DFT results

Ge4 Mn1 Se5 in I4 by DFT (PBEsol) (remark: not the ground state) => magnetic moment per atom 0.5 Bohr magnetons per atom
Co2NiAl2 in R3m by AM05 => magnetic moment per atom 0.4 Bohr magnetons per atom
rock-salt CoO, +1.6% equibiaxial strain in (110) by PBEsol+SOC (remark: not the ground state) => magnetic moment per atom 1.3 Bohr magnetons per atom
LiSc2OsO6 in P21/c by r2SCAN-L => magnetic moment per atom 0.3 Bohr magnetons per atom
Fe4 Ni5 in I4/mmm by hybrid DFT (HSE06) (remark: doubtful: it relaxed to a cell whose proportions differ from the given one's by over 8%) => magnetic moment per atom 1.9 Bohr magnetons per atom
USbBi in P4/nmm by HLE17 => magnetic moment per atom 1.1 Bohr magnetons per atom
Cl6 Cs1 Mn1 Ni1 in P312 by v2-sregTM => magnetic moment per atom 0.7 Bohr magnetons per atom
As1 C4 Cr6 P3 Ti2 in Cm, at the lattice parameters of Ti2V6C4AsP3 by DFT (PBEsol) => magnetic moment per atom 0.2 Bohr magnetons per atom
Co8 Fe1 in I4/mmm, +2% uniaxial strain parallel to [100] by DFT-LDA => magnetic moment per atom 1.6 Bohr magnetons per atom
Br3 Cs1 Mn1 in P6_3/mmc, -2% equibiaxial strain in (0001) by HISS (remark: not the ground state) => magnetic moment per atom 1.0 Bohr magnetons per atom
F3 Ni1 O1 in C2/m, -2.4% uniaxial strain parallel to [010] by HSEsol (remark: doubtful: the run may have ended in a false, metastable or unconverged electronic or spin state) => magnetic moment per atom 0.4 Bohr magnetons per atom
IrNi4Ag3 in P3m1 by DFT (r2SCAN) => magnetic moment per atom 0.4 Bohr magnetons per atom
Cr2 Cu1 Te4 in Fd-3m, FM configuration by DFT (PBEsol) => magnetic moment per atom 0.8 Bohr magnetons per atom; vs lab value: Cr2 Cu1 Te4 (normal spinel, Fd-3m): saturation moment per atom = 0.704 μB
Co1 Ni5 in P4/mmm by HSE03 => magnetic moment per atom 1.0 Bohr magnetons per atom
RbCrSe2 in R-3m, spins up-up-down-down by PBEsol+U => magnetic moment per atom 0.0 Bohr magnetons per atom
Ca1 O8 V3 in P2_1/m by hybrid DFT (HSE06) => magnetic moment per atom 0.1 Bohr magnetons per atom
TaCo2Al in Fm-3m, -2% biaxial strain in the (110) plane by DFT (r2SCAN) => magnetic moment per atom 0.5 Bohr magnetons per atom; vs lab value: unstrained TaCo2Al (Fm-3m): saturation moment per atom = 0.375 μB
CuHf in Pm-3m by DFT-LDA (remark: doubtful) => magnetic moment per atom 0.0 Bohr magnetons per atom
Fe5GaIn2 in P4/mmm, at 5 GPa by DFT (r2SCAN) => magnetic moment per atom 1.6 Bohr magnetons per atom
Re1 S4 Sn1 in C2/m by LDA+SOC => magnetic moment per atom 0.0 Bohr magnetons per atom
Ce1 Pt1 in Cmcm by DFT (r2SCAN) => magnetic moment per atom 0.4 Bohr magnetons per atom
Co1 Fe4 Ta5 in P4/mmm by DFT (r2SCAN) => magnetic moment per atom 0.6 Bohr magnetons per atom
Mn1 Mo1 O4 in P4/nbm, at the lattice parameters of CaMoO4 by vdW-DF2 => magnetic moment per atom 0.8 Bohr magnetons per atom
Bi2 Mn1 Sr1 in I-4m2, under 1.5 GPa by N12 => magnetic moment per atom 0.0 Bohr magnetons per atom